Simulation summary

compound, space group, case, method, remark, result, experimental value
monoclinic Mo₂WTaP₄, Cm, +1% (100) biaxial strain, SevenNet-0 (machine-learned potential), -, strain energy 3.056 meV/atom; ⟨σ∥⟩ (tension positive) 3.177 GPa, -
trigonal ZnMgO₂, P3m1, "P3m1 ordering, 17% unlike pairs", HSE06@PBE, -, calculated electronic band gap 3.10 eV, "Mg0.5Zn0.5O (alloy): band gap = 4.5 eV (film, metastable solid solution)"
KLaZr2O6, Pmm2, -, r²SCAN, doubtful, hole effective mass mh* harmonically averaged over directions 2.082 m0, -
monoclinic ZrHfGe₂O₈, Cm, -, LDA+U, -, hole effective mass mh* harmonically averaged over directions 2.671 m0, -
rhombohedral PbEuS₂, R3̄m, -4.5% (0001) biaxial strain, r²SCAN, -, magnetization M 1.75 μB/atom, -
PbCl2, -, sheet, HSE06@PBE, -, ionisation energy 7.90 eV, -
tetragonal NbTaS₈, P422, -, r²SCAN, -, calculated electronic band gap 0.00 eV, -
YNbO4, I-4m2, -, PBE, doubtful, me* 0.48 m0, -
antiperovskite AlLa₃N, -, at 1 GPa, r²SCAN, -, "near-Fermi-level density of states (DOS, window half-width ≈ 0.2 eV) 0.457 states/eV per atom", -
Cd4Zn2S3Se3, P3m1, +1.5% biaxial strain in the (0001) plane, PET-OMAD-S (machine-learned potential), -, mean atomic volume 24.9 Å³ per atom, -
Chevrel-phase SnMo₆S₈, -, "(101̄0)-plane biaxial strain: +1.6%, cell clamped out of plane", PBE, doubtful, "near-Fermi-level density of states (DOS, window half-width ≈ 0.4 eV) 0.479 states/eV per atom", -
GeSSe, -, two-dimensional (2D) nanosheet, PBE, doubtful, ionisation energy 5.80 eV, -
hexagonal In₃RbSe₂, P6/mmm, -, PBEsol, -, "near-Fermi-level density of states (DOS, window half-width ≈ 0.2 eV) 0.339 states/eV per atom", -
orthorhombic GeTi₂O₆, C222, -, r²SCAN, doubtful: it includes the strain energy of another functional's geometry, formation energy per atom -2.70 eV per atom, -
cubic AlGaSb₂, F4̄3m, -, PET-OMat-S (machine-learned potential), -, mean atomic volume 30.1 Å³ per atom, -
CoTe2, P-3m1, -, rev-vdW-DF2, -, density ρ 7.767 g/cm³; average nearest-neighbor distance 2.546 Å; lattice constant a 3.761 Å; lattice constant c 5.483 Å; shortest Co nearest-neighbor distance 2.546 Å, "a = 3.784, c = 5.403 Å (CdI2 type); CoTe2 (marcasite, Pnnm): density = 8 g/cm³ (from X-ray cell)"
monoclinic SiZr₅N₆, C2/m, -, PBE, -, average Si-site bond length (6 nearest neighbors) 2.050 Å, -
WC-type MoP, -, "ε_[0001] = +0.8%, uniaxial", PBEsol, -, lattice constant a 3.201 Å; lattice constant c 3.198 Å; density ρ 7.429 g/cm³; average nearest-neighbor distance 2.444 Å; minimum distance from P to its nearest neighbors 2.444 Å; longest P–neighbour distance in the first coordination sphere 2.444 Å, "unstrained MoP (WC type, P-6m2): a = 3.23, c = 3.2 Å; unstrained MoP (hexagonal, P-6m2): density = 7.34 g/cm³ (298 K)"
pyrochlore Ta₂Cd₂O₇, -, "(110)-plane biaxial strain: +4.5%, cell clamped out of plane", PBEsol, -, me* 0.29 m0, -
PbSn4Te5, I4/mmm, +1% uniaxial strain along [100], PBEsol, -, strain energy 0.512 meV/atom; σ_uniaxial (tensile > 0) 0.529 GPa, -
cubic NaO₃Cl, P2₁3, -, SevenNet-l3i5 (machine-learned potential), -, mean atomic volume 14.9 Å³ per atom, volume = 14.18 Å³/atom (diffraction)
tetragonal HfSi₂N₄, I4̄2d, -, PBE, -, density ρ 6.471 g/cm³; average nearest-neighbor distance 1.801 Å; lattice constant a 7.143 Å; lattice constant c 5.848 Å; average Hf-site bond length (4 nearest neighbors) 2.127 Å, -
tetragonal CoLa₂O₄, I4/mmm, -2% (110) biaxial strain, PBE, -, mean atomic volume 13.2 Å³ per atom, unstrained CoLa2O4 (Cmce): volume = 13.50 Å³/atom (diffraction)
hexagonal WSe₃, P6/mmm, -, PBE, -, bulk modulus K 57 GPa, -